First-principles data

With PBEsol, we obtain for BiCsGeI₆ (P3̄1m) (remark: doubtful) an average high-frequency dielectric constant of 5.609 and a directionally averaged long-wavelength refractive index of 2.368.
With LDA, we obtain for beta-tellurium(IV) oxide (Pbca) (-4.5% biaxial strain in (001), no Poisson relaxation) a calculated minimum direct band gap of 1.998 eV. Measurements on unstrained TeO2 (Pbca) find an optical gap of 3.7 eV (optical absorption).
Calculations on Pb₂Sb₄SiSn (I4̄) (at 4.5 GPa) with PET-MAD-S 1.6 (machine-learned potential) yield an atomic volume of 26 Å³/atom.
With r2SCAN, we obtain for C₂V₅Zn (Immm) an atomic volume of 11 Å³/atom.
With HSE06, we obtain for AgCuFe₂O₄ (P6̄m2) a largest local spin magnetic moment μ_spin of 4.216 μB.
With PBEsol, we obtain for AuCaCoSi₂ (I4̄m2) a magnetization M of 0.2 μB/atom.
Calculations on MoNb₅Si₂ (P4̄m2) with r2SCAN yield a D(E) averaged from about 0.2 eV below to about 0.2 eV above EF of 0.913 states/eV per atom.
Calculations on AlMo (Pmma) with r²SCAN+SOC yield a D(E) averaged from about 0.2 eV below to about 0.2 eV above EF of 0.532 states/eV per atom and a mean Fermi speed of 5.394 10⁵ m/s.
With PET-OMat-S (machine-learned potential), we obtain for Al₄As₃GaN₂ (R3m) a G_VRH of 32.98 GPa, an aggregate Young's modulus Y (VRH) of 87.35 GPa, a c11 of 114.0 GPa, a c12 of 65.72 GPa, a c13 of 51.41 GPa and a c33 of 192.7 GPa.
Calculations on CdTiSeO6 (P-31c) with r2SCAN yield a mass density of 5.339 g/cm³, an average nearest-neighbor distance ⟨dNN⟩ of 1.879 Å, a lattice parameter a of 5.015 Å, a c lattice constant of 9.573 Å and a Se-site bond length averaged over the 6 nearest neighbours of 1.803 Å.
Calculations on Mo₂S₂Se₄W (P3m1) with LDA yield a calculated electronic band gap of 0.7 eV.
With PBEsol, we obtain for As₃Ga₄In₃P₄ (R3m) (-4.5% biaxial strain in (0001), no Poisson relaxation) a calculated minimum direct band gap of 0.283 eV.
Calculations on Cs2AgAuS2 (P-6m2) (P-6m2 order with 50% unlike pairs) with PET-MAD-S 1.6 (machine-learned potential) yield an atomic volume of 29 Å³/atom.
With PBEsol, we obtain for CSiWZr (R3m) a D(E) averaged from about 0.2 eV below to about 0.2 eV above EF of 0.405 states/eV per atom and a mean Fermi speed of 3.576 10⁵ m/s.
Calculations on Ag₅AsSc (P4/mmm) ((001)-plane biaxial strain: -1%) with HSE06 yield a calculated electronic band gap of 0.0 eV.
With HSE06, we obtain for As₂Ru₂SeTe (P1̄) (using the Fe₂As₂TeSe cell parameters) a calculated electronic band gap of 1.7 eV.